First-principles data

- VWMoGe6 (Fmm2), (100) surface, 9.3 Å film: PET-OMat-S (machine-learned potential) specific surface energy 1.42 J/m2
- Mo2WSe4Te2 (Cm), atomically thin sheet, 1L nanosheet: DFT (LDA) (remark: doubtful) electron affinity 4.36 eV
- Al2Ag2La(100) slab (I4/mmm), film thickness 6.7 Å: r2SCAN+D4 specific surface energy 1.35 J/m2
- α-Cs3Sb2Cl9 (P-3m1), Cd_Sb, 25% Cd substitution: DD-r2SCANH (remark: doubtful) computed largest spacing between adjacent energy levels near the Fermi level 3.019 eV, total spin magnetic moment of the cell 1 μ_B [measured: undoped Cs3Sb2Cl9 (P-3m1): optical gap 2.86 eV (295 K, UV-vis absorption)]